Calculated properties

formula	space group	system	method	remark	result	experiment
rock-salt aluminum nitride	-	-	r2SCAN meta-GGA	-	bulk modulus 279 GPa	bulk modulus = 295 GPa (powder, diamond anvil cell equation of state)
TaPtGe	P21/m	on the lattice of VPtGe	r2SCAN meta-GGA	without LO-TO splitting	highest phonon wavenumber at q = 0 (without LO–TO splitting) 285 1/cm	-
tetragonal Au2 Ti1	I4/mmm	+2.4% biaxial strain in the (100) plane, other dimensions held	HSE06 hybrid DFT	-	net magnetization 0.32 μB/atom	-
hexagonal Ag1 Pd1	P-6m2	-	optB88-vdW	-	ΔHf -0.06 eV/atom	-
tetragonal As4 In5 Sb1	I-4m2	-	GFN1-xTB (tight binding)	without LO-TO splitting	highest phonon wavenumber at q = 0 (without LO–TO splitting) 233 1/cm	-
orthorhombic Au1 Cd1 Cs1 Te2	Cmme	-	r2SCANh	-	calculated minimum direct band gap 2.804 eV	-
trigonal Ga2 In1 Lu1 N4	P3m1	-	DFT (PBEsol)	doubtful	mean electronic dielectric constant ε∞ 7.000; mean κ_lat (T = 300 K) 37.13 W/(m K); κ_lat ⊥ c at room temperature 46.80 W/(m K); lattice thermal conductivity κL along c at room temperature 17.79 W/(m K); mean κ_lat of the monoisotopic crystal at room temperature 38.13 W/(m K); zero-frequency electronic refractive index (directional average) 2.646	-
monoclinic Cd2 Hg1 Mg1 Te4	Cm	-	r2SCAN meta-GGA	-	ΔHf -0.59 eV/atom	-
tetragonal ZnSO4 (zinc sulfate)	I-4	-	DFT (PBEsol)	-	crystallographic density Dx 2.979 g/cc; ⟨dNN⟩ 1.563 angstrom; lattice constant a 4.903 angstrom; lattice constant c 7.488 angstrom; average distance from the Zn site to its 4 nearest neighbors 1.940 angstrom	ZnSO4 (orthorhombic, Pnma): density = 3.8 g/cm³ (298 K)
monoclinic SiO2 (silica)	Cc	-	DFT (PBEsol)	-	lowest q = 0 optical phonon frequency ν_opt (minus sign if imaginary) 40.70 1/cm	-
titanium dioxide-B	-	-	PET-MAD-S 1.6+D3(BJ) (machine-learned potential)	-	mean atomic volume 11.8 Å^3/atom	TiO2 (P42/mnm): volume = 10.41 Å³/atom (diffraction)
orthorhombic Al2 Ta1 Ti1	Cmmm	-	SevenNet-0 (machine-learned potential)	-	mean atomic volume 16.5 Å^3/atom	-
tetragonal Ca3 Ga1 Zn2	P4/mmm	-	r2SCAN meta-GGA	-	mean atomic volume 24.3 Å^3/atom	-
tetragonal Ag2 Cu1 Ta1 Te4	P-42m	at 6 GPa	r2SCANh	-	calculated VBM–CBM gap 1.58 eV	-
trigonal Hf2 S6 Si1	P-31m	-	DFT-LDA	-	calculated VBM–CBM gap 0.20 eV	-
monoclinic Ge3 Si5	Cm	-	r2SCAN meta-GGA	-	mean atomic volume 21.0 Å^3/atom	-
cubic F6 Mg1 Tl2 Zn1	Fm-3m	-	HISS+SOC	-	harmonic mean of the directional hole effective masses 1.533 m_0; Hill-averaged shear modulus GH 36.35 GPa; VRH Young's modulus 94.76 GPa; elastic constant C11 119.1 GPa; elastic constant C12 60.95 GPa; elastic constant C44 42.20 GPa	-
τ-MnAl	P4/mmm	-0.8% biaxial strain in the (110) plane	HSE03	doubtful	strain energy Es 1.274 meV/atom; ⟨σ∥⟩ (tension positive) -1.612 GPa	-
trigonal C1 Ge3 Si8	P3m1	-	DFT (PBEsol)	without LO-TO splitting	highest phonon wavenumber at q = 0 (without LO–TO splitting) 737 1/cm	-
MoPd4	R-3m	-	EAM (force field)	-	mean atomic volume 15.3 Å^3/atom	-
trigonal As1 O6 Sn1 Ta1	P312	-	SOGGA	-	me* 0.83 m_0	-
monoclinic F1 In1 O3 Se1	P2_1/m	-	mBEEF	-	harmonic mean of the directional hole effective masses 1.625 m_0	-
monoclinic C1 Sn7	Pm	+5.4% shear strain between [001] and [010]	r2SCAN meta-GGA	-	⟨dNN⟩ 2.522 angstrom; d_min(C–first shell) 2.222 angstrom; largest C–ligand distance in the first coordination shell 2.477 angstrom	-
monoclinic Ge2 Si2 Ta1 V1	C2/m	-	r2SCAN+SOC	-	near-Fermi-level density of states (DOS, window half-width ≈ 0.2 eV) 0.325 states/eV per atom	-